{"formula": "Zn2SbBr", "sg": "P-4m2", "xc": "DFT-LDA", "calculated lowest direct band-gap energy E_dir [eV]": 0.703}
{"formula": "copper cadmium germanium sulfide", "sg": "I-4", "case": "in the Cu2ZnGeS4 lattice", "xc": "r²SCAN+rVV10", "calculated lowest direct band-gap energy E_dir [eV]": 1.073, "observed": "unstrained Cu2CdGeS4 (orthorhombic wurtzite-like, Pmn21): band gap = 2.05 eV (quoted from earlier experiment)"}
{"formula": "B4PAsSb2", "sg": "Pmm2", "xc": "HLE17", "calculated lowest direct band-gap energy E_dir [eV]": 0.904}
{"formula": "2H-silicon carbide", "sg": "P63mc", "xc": "r²SCAN+D4", "calculated lowest direct band-gap energy E_dir [eV]": 4.491, "observed": "SiC (3C, F-43m): smallest direct gap = 6.0 eV (298 K)"}